| formula | symmetry | system | measured | theory | remark | result |
|---|---|---|---|---|---|---|
| Ni₆In₂SnSb | P2 | Al(In) center (site 2 of 2), 1-in-6 replacement | - | HSE06 | - | substitution energy E_sub -0.32 eV |
| YAgCuIn | F-43m | - | - | r²SCAN | - | length of lattice vector a 6.789 Å; volumetric mass density 7.962 g/cc; mean nearest-neighbour (NN) spacing 2.940 Å; shortest interatomic contact 2.940 Å |
| Ti₅Ir₆Zn | Immm | (001) surface plane, 18.5 Å thick film | - | LDA | - | work function 4.25 eV |
| Fr₂MgSe₂ | Ibam | - | - | SCAN | doubtful: it includes the strain energy of another functional's geometry | enthalpy of formation -1.41 eV per atom |
| Ga2Te5 | I4/m | Pt substituting for Te (4-fold site), 1 in 20 | - | HSE06 | - | length of lattice vector a 8.043 Å; unit-cell edge length c 6.921 Å; average distance from the dopant site to its 4 nearest neighbors 2.643 Å; volume change per atom -1.951 % |
| NiAs-type NbS | P63/mmc | (11-20) surface, 8.1 Å film | - | MACE-MPA-0 (machine-learned potential) | - | surface energy 0.90 J m-2 |
| Ca₂MgCu₂ | P3̄m1 | Al(Mg) center, 1-in-6 replacement | - | PBEsol | - | DOS near EF (about ±0.4 eV) 0.675 states/eV per atom |
| BaYTeSeH | Pmmm | - | - | RPA@r²SCAN | - | mixing enthalpy with respect to P4/mmm BaYSe₂H and P4/mmm BaYTe₂H 27.81 meV atom⁻¹ |
| Au₂ZnGa₂ | P3̄m1 | - | - | PET-OMat-S (machine-learned potential) | - | lowest ω_opt(Γ) (< 0 if imaginary) 30.06 1/cm |
| Ba₆S₅Te | C2/m | Hᵢ (q = 0) center, simulation box of 36 atoms | - | r²SCAN+D3(BJ) | - | calculated largest energy gap near the Fermi level 0.959 eV; calculated ε(lowest unoccupied) − ε(highest occupied) 0.959 eV |
| Pd₃Al | P4/mbm | - | - | EAM (force field) | doubtful | isotropic shear modulus μ (Hill approximation) 43.57 GPa; aggregate Young's modulus Y (VRH) 119.4 GPa; highest Γ-point phonon frequency of the simulation cell 291.1 1/cm; isotropic Poisson ratio (VRH) 0.370; speed of sound (longitudinal, polycrystalline) 4.720 km/s; S-wave velocity of the polycrystalline material 2.143 km/s |
| BaSrSi | F4̄3m | V(Ba) (q = 0) center, simulation box of 24 atoms | - | WC | doubtful: the moment doesn't fit the electron count, so bands are partly filled on this k-mesh | net spin magnetization integrated over the cell 0.639 Bohr magnetons; highest spin moment of any atom 0.019 Bohr magnetons |
| Sc4AgZn | P4/mmm | (110) surface, 6.9 Å film | - | LDA | - | work function 3.37 eV |
| LaRuSbO₆ | P312 | - | - | HSE06 | - | enthalpy of formation -1.97 eV per atom |
| Zr₂Pt₂GaBi | I4̄2d | (110) surface plane, 11.2 Å thick film | - | HSE06 | - | EA 3.86 eV |
| CoGa₂ | Cmcm | (001) surface plane, 6.9 Å thick film | - | HSE06 | - | work function 4.37 eV |
| LiMgFeO3 | C2 | neutral Mg vacancy, 36-atom cell, from the pure elements | - | mBEEF | doubtful: it includes the strain energy of another functional's geometry | E_form 5.91 eV |
| InSbS₃ | Cm | - | - | r²SCAN+D3(BJ)-ATM | - | atomic volume 23.6 Å^3/atom |
| V₂MoFe | Fm3̄m | Ru(Fe) center, 1-in-8 replacement | - | SevenNet-0 (machine-learned potential) | - | substitution energy E_sub -0.60 eV |
| FeSi₄P₄ | P1 | - | band gap 1.18 eV (powder, diffuse reflectance) | HSE06 | - | calculated largest energy gap near the Fermi level 1.874 eV; calculated ε(lowest unoccupied) − ε(highest occupied) 1.874 eV |
| Ba₃ZrRu₂O₉ | P6₃/mmc | Cr(Ru) center, 1-in-4 replacement | - | r²SCAN+rVV10 | - | substitution energy E_sub -3.91 eV |
| GdInS2 | R-3m | - | - | PET-OMat-S (machine-learned potential) | - | atomic volume 26.6 Å^3/atom |
| Ta₇Mo | Pmmm | W(Ta) center (site 4 of 5), 1-in-28 replacement | - | HSE06 | - | DOS near EF (about ±0.4 eV) 0.874 states/eV per atom |
| CrPd₅P | P4/mmm | V(P) (q = 0) center, 28-atom supercell, elemental reference states | - | SevenNet-l3i5 (machine-learned potential) | - | E_form 2.82 eV |